{"compound": "PtTi₂ScN", "space_group": "I4/mcm", "method": "DFT-r2SCAN", "unit-cell parameter a [Å]": 5.729, "c [Å]": 8.799}
{"compound": "Pd₄HfSc₃", "space_group": "R3̄m", "method": "DFT-r2SCAN", "unit-cell parameter a [Å]": 4.665, "c [Å]": 22.98, "mass density [g/cc]": 8.500, "mean nearest-neighbour (NN) spacing [Å]": 2.802, "shortest nearest-neighbor distance [Å]": 2.754}
{"compound": "MnCa₅Se₆", "space_group": "C2/m", "method": "DFT-r2SCAN", "unit-cell parameter a [Å]": 7.173, "lattice constant b [Å]": 12.43, "c [Å]": 7.171}
{"compound": "Fe3Al2Si", "space_group": "P-3m1", "method": "DFT-PBEsol", "unit-cell parameter a [Å]": 3.953, "c [Å]": 4.856}
{"compound": "α-Ti", "space_group": "P63/mmc", "method": "DFT-r2SCAN", "unit-cell parameter a [Å]": 2.936, "c [Å]": 4.638, "observed": "a = 2.95, c = 4.69 Å (hcp, 298 K)"}
{"compound": "Ca2MnNi4Ge3", "space_group": "C222", "system": "Y substituting for Ca, 1 in 6", "method": "DFT-PBEsol", "remark": "not the ground state", "unit-cell parameter a [Å]": 5.583, "lattice constant b [Å]": 5.591, "c [Å]": 10.01, "average distance from the dopant site to its 16 nearest neighbors [Å]": 3.099, "change in average atomic volume [%]": -0.353}
{"compound": "ZnPdY", "space_group": "P31m", "system": "point defect Sc_{Y}, 1 in 9", "method": "DFT-r2SCAN", "unit-cell parameter a [Å]": 7.249, "c [Å]": 3.811, "average distance from the dopant site to its 11 nearest neighbors [Å]": 3.005, "change in average atomic volume [%]": -1.312}
{"compound": "AgNiRu₂", "space_group": "Cmmm", "system": "point defect Ir_{Ru}, 1 in 18", "method": "DFT-r2SCAN", "unit-cell parameter a [Å]": 5.148, "lattice constant b [Å]": 8.076, "c [Å]": 2.637, "average distance from the dopant site to its 12 nearest neighbors [Å]": 2.706, "change in average atomic volume [%]": 0.191}
{"compound": "Ag3AsSe4", "space_group": "P-43m", "system": "Si substituting for As, 1 in 4", "method": "DFT-r2SCAN", "unit-cell parameter a [Å]": 5.918, "average distance from the dopant site to its 4 nearest neighbors [Å]": 2.292, "change in average atomic volume [%]": -0.951}
{"compound": "cubic perovskite KTO", "system": "point defect As_{Ta}, 12.5% As", "method": "DFT-r2SCAN", "unit-cell parameter a [Å]": 3.965, "average distance from the dopant site to its 6 nearest neighbors [Å]": 1.908, "change in average atomic volume [%]": -2.275}
{"compound": "ordered AlP₀.₂Sb₀.₈", "space_group": "Cm", "method": "DFT-r2SCAN", "unit-cell parameter a [Å]": 7.377, "lattice constant b [Å]": 21.37, "c [Å]": 4.263}
{"compound": "nickel diphosphide", "space_group": "Pnnm", "method": "DFT-r2SCAN", "unit-cell parameter a [Å]": 4.362, "lattice constant b [Å]": 5.449, "c [Å]": 3.462}
{"compound": "FeCo2Pd2", "space_group": "Cm", "method": "DFT-PBEsol", "unit-cell parameter a [Å]": 4.571, "lattice constant b [Å]": 2.632, "c [Å]": 10.56, "mass density [g/cc]": 10.23, "mean nearest-neighbour (NN) spacing [Å]": 2.484, "average bond length from Pd to its 12 closest atoms [Å]": 2.628}
{"compound": "gamma′-Co₃Ti", "system": "point defect Ir_{Co}, 1 in 24", "method": "DFT-PBEsol", "unit-cell parameter a [Å]": 3.544, "average distance from the dopant site to its 12 nearest neighbors [Å]": 2.549, "change in average atomic volume [%]": 1.381}
{"compound": "NiMg₃O₄", "space_group": "Cmmm", "method": "DFT-r2SCAN", "unit-cell parameter a [Å]": 5.918, "lattice constant b [Å]": 8.382, "c [Å]": 2.972}
{"compound": "Co₈RhTa₃", "space_group": "P2/m", "system": "point defect Zr_{Ta} (next to 10 Co and 2 Rh), 1 in 6", "method": "DFT-r2SCAN", "unit-cell parameter a [Å]": 5.161, "lattice constant b [Å]": 3.645, "c [Å]": 8.149, "average distance from the dopant site to its 12 nearest neighbors [Å]": 2.622, "change in average atomic volume [%]": 1.060}
{"compound": "ZnRhSc₂", "space_group": "Fm3̄m", "method": "DFT-r2SCAN", "unit-cell parameter a [Å]": 6.536, "mass density [g/cc]": 6.142, "mean nearest-neighbour (NN) spacing [Å]": 2.830, "shortest nearest-neighbor distance [Å]": 2.830}
{"compound": "Hf₃N₂O₃", "space_group": "Cm", "system": "point defect P_{N} (site 1 of 4), 1 in 8", "method": "DFT-r2SCAN", "unit-cell parameter a [Å]": 10.35, "lattice constant b [Å]": 4.153, "c [Å]": 10.46, "average distance from the dopant site to its 4 nearest neighbors [Å]": 2.486, "change in average atomic volume [%]": 2.185}
{"compound": "La₂GeI₂", "space_group": "P3̄m1", "method": "r²SCAN+D3(BJ)", "unit-cell parameter a [Å]": 4.478, "c [Å]": 10.90, "mass density [g/cc]": 5.301, "mean nearest-neighbour (NN) spacing [Å]": 3.170, "average spacing between neighboring layers [Å]": 10.90, "observed": "a = 4.451, c = 10.868 Å (diffraction)"}
{"compound": "ordered Ga₀.₈₇₅Al₀.₁₂₅As", "space_group": "R3", "method": "DFT-r2SCAN", "unit-cell parameter a [Å]": 9.851, "c [Å]": 24.11}
{"compound": "NiMo₃B₃", "space_group": "Cmcm", "method": "DFT-r2SCAN", "unit-cell parameter a [Å]": 3.178, "lattice constant b [Å]": 8.409, "c [Å]": 10.73}
{"compound": "SnY₈Sb₃Te₄", "space_group": "R3̄m", "system": "point defect Lu_{Y} (next to 2 Sb, 1 Sn and 3 Te), 12.5% Lu", "method": "DFT-r2SCAN", "unit-cell parameter a [Å]": 8.745, "c [Å]": 21.45, "average distance from the dopant site to its 6 nearest neighbors [Å]": 3.067, "change in average atomic volume [%]": -0.786}
{"compound": "C54 Al₂Ru", "system": "point defect Mn_{Ru}, 1 in 16", "method": "DFT-r2SCAN", "unit-cell parameter a [Å]": 4.692, "lattice constant b [Å]": 7.966, "c [Å]": 8.796, "average distance from the dopant site to its 10 nearest neighbors [Å]": 2.602, "change in average atomic volume [%]": -0.330}
{"compound": "Ba3Ta2O7", "space_group": "I4/mmm", "system": "Nb substituting for Ta, 1 in 4", "method": "DFT-r2SCAN", "unit-cell parameter a [Å]": 4.087, "c [Å]": 21.67, "average distance from the dopant site to its 6 nearest neighbors [Å]": 2.080, "change in average atomic volume [%]": 0.283}
{"compound": "Al5AsSb4", "space_group": "I-4", "system": "P substituting for Sb, 1 in 16", "method": "DFT-r2SCAN", "unit-cell parameter a [Å]": 9.543, "c [Å]": 6.040, "average distance from the dopant site to its 4 nearest neighbors [Å]": 2.435, "change in average atomic volume [%]": -1.792}
{"compound": "FeK₂GeTe₄", "space_group": "I4̄2m", "system": "point defect Cu_{Fe}, 1 in 4", "method": "DFT-r2SCAN", "unit-cell parameter a [Å]": 8.602, "c [Å]": 7.013, "average distance from the dopant site to its 4 nearest neighbors [Å]": 2.679, "change in average atomic volume [%]": -1.399}
{"compound": "HfY₂O₅", "space_group": "C2/c", "system": "point defect Ta_{Hf}, 1 in 4", "method": "DFT-r2SCAN", "unit-cell parameter a [Å]": 11.80, "lattice constant b [Å]": 5.454, "c [Å]": 7.631, "average distance from the dopant site to its 6 nearest neighbors [Å]": 2.065, "change in average atomic volume [%]": -0.682}
{"compound": "SnGa₂La₂", "space_group": "P4/mbm", "system": "point defect Cd_{Sn}, 1 in 6", "method": "DFT-r2SCAN", "unit-cell parameter a [Å]": 7.516, "c [Å]": 4.681, "average distance from the dopant site to its 4 nearest neighbors [Å]": 2.935, "change in average atomic volume [%]": 0.104}
{"compound": "Sr₄SbAsBr₂", "space_group": "P2₁/m", "method": "DFT-HSE06", "unit-cell parameter a [Å]": 9.198, "lattice constant b [Å]": 4.664, "c [Å]": 13.25, "mass density [g/cc]": 4.131, "mean nearest-neighbour (NN) spacing [Å]": 3.167, "β angle of the conventional unit cell [degrees]": 91.43}
{"compound": "Ni₂LaMgSi₂", "space_group": "C2/m", "method": "DFT-r2SCAN", "unit-cell parameter a [Å]": 7.092, "lattice constant b [Å]": 4.096, "c [Å]": 7.006}
{"compound": "ordered Sn₀.₆Ge₀.₄Se₂", "space_group": "P3̄m1", "system": "point defect Ga_{Sn} (site 2 of 2), 1 in 9", "method": "rVV10", "unit-cell parameter a [Å]": 3.920, "c [Å]": 28.18, "average distance from the dopant site to its 6 nearest neighbors [Å]": 2.687, "change in average atomic volume [%]": -1.566}
{"compound": "titanium nitride", "system": "point defect Y_{Ti}, 1 in 16", "method": "DFT-r2SCAN", "unit-cell parameter a [Å]": 4.284, "average distance from the dopant site to its 6 nearest neighbors [Å]": 2.246, "change in average atomic volume [%]": 3.193}